Simulation summary

At the DFT-HSE06 level, $\mathrm{H_{O}}$ in nickel(II) orthosilicate [Fd$\bar{3}$m] (12.5% H) shows a cell parameter a of 8.128 Å, an average distance from the dopant site to its nearest neighbor of 1.474 Å and a relative change in mean atomic volume of 2.460 %.
According to HSE12s+SOC, Ca$_{3}$Ag$_{2}$ [P4/mbm] has a calculated band gap E$_{g}$ of 0.00 eV.
According to PET-OMat-S (machine-learned potential), BaCu$_{4}$P$_{2}$ [P2/m] has a mean atomic volume of 17.6 A^3/atom.
At the r²SCAN+D4 level, Ag2CdP2S6 [C2/c] shows a reciprocal of the direction-averaged inverse hole effective mass of 1.085 m0.
At the r²SCAN+D4 level, Cd4ZnSeTe4 [Cm] (remark: doubtful: it includes the strain energy of another functional's geometry) shows a formation enthalpy of -0.57 eV atom⁻¹.
According to HISS, the (10$\bar{1}$0) facet of β1-potassium hexafluorouranate(IV) (5.7 Å film) (remark: doubtful: it includes the strain energy of another functional's geometry) has a surface energy per unit area of 0.33 J m⁻².
At the HSEsol+SOC level, $\mathrm{As_{Bi}}$ in tetradymite (Bi$_{2}$Te$_{2}$S) (1 in 14) shows a calculated electronic gap between occupied and empty levels of 0.173 eV.
At the DD-r²SCANH level, $\mathrm{Ir_{Ga}}$ in rock-salt gallium(III) nitride (1 in 27) shows a calculated maximum bandgap in the neighbourhood of the Fermi energy of 1.787 eV and a calculated electronic gap between occupied and empty levels of 1.787 eV. In the lab, undoped GaN (P63mc) shows a band gap of 3.4 eV (bulk).
According to DFT (LDA), Sc$_{2}$Ag$_{3}$ [I4/mmm] has a DOS within ~0.2 eV of E$_{F}$ of 0.713 states/eV per atom.
At the DFT-r2SCAN level, $\mathrm{Li_{Mg}}$ (site 2 of 2) in ordered Mg$_{0.75}$Zn$_{0.25}$O [C2/c] (1 in 12) (remark: doubtful: the moment doesn't fit the electron count, so bands are partly filled on this k-mesh) shows a calculated maximum bandgap in the neighbourhood of the Fermi energy of 4.039 eV and a calculated electronic gap between occupied and empty levels of 0.000 eV.
According to MACE-MPA-0 (machine-learned potential), Co$_{2}$NiAl$_{3}$(101) [P4/mmm] (10.7 Å film) has a surface energy per unit area of 2.49 J m⁻².
At the MGGAC level, the (110) surface of Y2NiIn [P4/mmm] (7.2 Å film) shows a DOS within ~0.2 eV of E$_{F}$ of 0.834 states/eV per atom.
According to DFT-HSE06, Rb$_{2}$CdZn$_{2}$S$_{4}$(010) [C2/m] (3.9 Å film) has an E$_{vac}$ − E$_{VBM}$ of 5.13 eV.
According to DFT-PBEsol, Sb substituting for Bi (site 1 of 3) in AgBi3S5 [C2/m] (1 in 18) has a substitution energy of 0.31 eV.
According to DFT-HSE06, gallium(III) phosphide has a calculated maximum bandgap in the neighbourhood of the Fermi energy of 2.279 eV and a calculated electronic gap between occupied and empty levels of 2.279 eV. Experiment gives it a band gap of 2.34 eV (zinc blende, 10 K).
According to PET-OMAD-S+D3(BJ) (machine-learned potential), Rb$_{2}$ZnGe [Cmcm] has a minimum optical phonon frequency ω$_{min}$ at the Γ point (imaginary modes negative) of 52.00 cm-1.
At the r²SCAN+D3(BJ) level, neutral $\mathrm{V_{Cd}}$ (site 2 of 2) in Cd$_{2}$Zn$_{4}$SeTe$_{5}$ [P3m1] (36-atom cell) (remark: doubtful: the moment doesn't fit the electron count, so bands are partly filled on this k-mesh) shows a net spin magnetic moment per cell of 0.737 Bohr magnetons and a maximum site-projected spin moment of 0.081 Bohr magnetons.
At the DFT-PBEsol level, Cs2MgBrCl3 [Immm] shows a formation enthalpy of -1.97 eV atom⁻¹.
At the DFT-r2SCAN level, $\mathrm{As_{Te}}$ (site 3 of 5) in triclinic iridium ditelluride [P$\bar{1}$] (1 in 30) shows a substitution energy of 0.33 eV.
At the DFT-PBEsol level, K$_{2}$TiBr$_{4}$I$_{2}$(001) [C2/m] (18.7 Å film) shows a calculated band gap E$_{g}$ of 1.25 eV.
At the DFT-PBEsol level, the (010) surface of AgGaTe2 [P21/c] (12.2 Å film) shows an E$_{vac}$ − E$_{VBM}$ of 5.14 eV.
At the r²SCAN+rVV10 level, $\mathrm{Ru_{Y}}$ in monoclinic yttrium niobate (1 in 4) shows a net spin magnetic moment per cell of 5 Bohr magnetons and a maximum site-projected spin moment of 3.608 Bohr magnetons.
According to r²SCAN+D3(BJ), Sb substituting for Se in BSeS [P-1] (1 in 12) has a cell parameter a of 4.100 Å, a unit cell dimension b of 5.730 Å, a lattice parameter c of 6.329 Å, an average distance from the dopant site to its nearest neighbor of 2.210 Å and a relative change in mean atomic volume of 1.170 %.
At the DFT-r2SCAN level, $\mathrm{Zn_{Cu}}$ (next to 8 Cu and 4 Rh) in Rh$_{2}$Cu$_{5}$ [P$\bar{1}$] (1 in 20) shows a substitution energy of -0.71 eV.
According to DFT-r2SCAN, $\mathrm{P_{N}}$ (site 3 of 5) in InGa$_{5}$N$_{5}$Sb [P3m1] (1 in 15) has a DOS within ~0.4 eV of E$_{F}$ of 0.117 states/eV per atom.
According to DFT-HSE06, a neutral Al vacancy (next to 6 Al, 2 Co and 6 Ru) in RuCoAl2 [Pmm2] (24-atom cell, from the pure elements) (remark: doubtful: it includes the strain energy of another functional's geometry) has a formation energy E$_{f}$ of 5.30 eV.
According to DFT-PBEsol, a neutral Sn interstitial in Rh4Sn3Sb [Pm] (32-atom cell, from the pure elements) (remark: doubtful: a label or description may not fit the structure that was computed) has a formation energy E$_{f}$ of 2.74 eV.
According to OFR2, Mg$_{2}$ScSn$_{3}$ [Cmmm] (remark: doubtful: it includes the strain energy of another functional's geometry) has a formation enthalpy of -0.29 eV atom⁻¹.
According to DFT-PBEsol, tetragonal ZnV$_{2}$O$_{4}$ (remark: not the ground state) has a DOS within ~0.4 eV of E$_{F}$ of 0.651 states/eV per atom, a near-E$_{F}$ spin polarization of 71.70 % and a maximum site-projected spin moment of 1.504 Bohr magnetons. In experiments on ZnV2O4 (I41/amd), the ordered moment is 0.65 μB (for V, 1.8 K, neutron powder diffraction).
At the DFT-r2SCAN level, the (100) surface of BaScSi [P4/nmm] (4.8 Å film) shows a DOS within ~0.2 eV of E$_{F}$ of 1.564 states/eV per atom.
According to DFT-HSE06, HfZrIn$_{2}$N$_{4}$ [Imma] (remark: doubtful: it includes the strain energy of another functional's geometry) has a formation enthalpy of -0.69 eV atom⁻¹.
According to DFT-PBEsol, Pt$_{3}$Ag [R$\bar{3}$m] has a DOS within ~0.2 eV of E$_{F}$ of 1.239 states/eV per atom and an avg. Fermi velocity v$_{F}$ of 3.809 10⁵ m/s.